Calculated properties

cubic TiGe3 in Pm-3n, cubic
functional: GGA-PBE
volume: 17.4 Å³/atom

tetragonal ZrHfCN in P4/mmm, tetragonal
functional: GGA-PBEsol
elastic Debye temperature: 627.2 K

monoclinic Cd2As3I in C2/c, monoclinic
functional: GGA-PBEsol
volume: 26.2 Å³/atom
observed: volume = 26.35 Å³/atom (diffraction)

hexagonal CoMnY2O6 in P-6m2, hexagonal, +2% equibiaxial strain in (11-20), other strain components zero
functional: SevenNet-l3i5 (machine-learned potential)
remark: not the ground state
energy relative to the unstrained cell: 5.935 meV/atom
mean in-plane stress, positive in tension: 4.981 GPa

monoclinic HfCrCuSe4 in P2/m, monoclinic
functional: PET-OMat-S (machine-learned potential)
volume: 20.8 Å³/atom

Ru3Al2 in P-6m2
functional: r2SCAN meta-GGA
formation energy: -0.11 eV/atom

BaInBi in I41md
functional: LAK
density of states within about 0.2 eV of the Fermi level: 0.448 states/eV per atom

MgLa2O4 in I4/mmm, +0.8% biaxial strain in the (001) plane
functional: LAK
mean electron effective mass: 0.57 m_e